We ran r2SCAN meta-GGA on Ge and found that its B0 is 72 GPa. Measurements on it find a bulk modulus of 75.8 GPa (diamond cubic).